{"compound": "KFe2F6", "space_group": "P-31m", "method": "r2SCAN+rVV10", "volume [Å^3/atom]": 15.2}
{"compound": "SbTeCl", "space_group": "P3m1", "method": "a learned potential, on a structure that the potential relaxed and DFT didn't", "mean atomic volume of the structure optimised with a machine-learned potential and not with DFT [Å^3/atom]": 30.05, "MLIP formation energy (MLIP-relaxed structure, no DFT relaxation) [eV per atom]": -0.499, "machine-learned force field energy above the hull of competing phases (MLFF-optimised geometry, not optimised by DFT) [meV per atom]": 23}
{"compound": "LiEu₂SbO₆", "space_group": "R3", "system": "U: 5, valence: 3", "method": "r2SCAN+U, with Eu³⁺ and U = 5 eV", "position of the highest occupied 4f level (r2SCAN+U) [eV]": -3.7, "r2SCAN+U energy of the lowest unoccupied 4f state [eV]": 2.0}
{"compound": "Ba₃(CN₂)₂Te", "space_group": "P3̄m1", "method": "r²SCAN", "total magnetic moment per atom [μB per atom]": 0.00}
{"compound": "rubidium hexabromotitanate(IV) (Rb₂TiBr₆)", "space_group": "Fm3̄m", "method": "r2SCAN+rVV10", "total magnetic moment per atom [μB per atom]": 0.00}
{"compound": "Li2FeS2", "space_group": "P3m1", "method": "r²SCAN", "calculated density [g/cm3]": 2.73, "energy above the lowest-energy combination of other phases [meV per atom]": 65, "cohesive energy (E_coh) [eV per atom]": 3.81}
{"compound": "Ca₃Al₂Si₂B₁₂", "space_group": "I4/mmm", "method": "r²SCAN", "bulk modulus B0 [GPa]": 126}
{"compound": "2H-molybdenum ditelluride", "space_group": "P6₃/mmc", "method": "HSE", "calculated band gap [eV]": 1.49, "observed": "band gap 0.83 eV (2H hexagonal)"}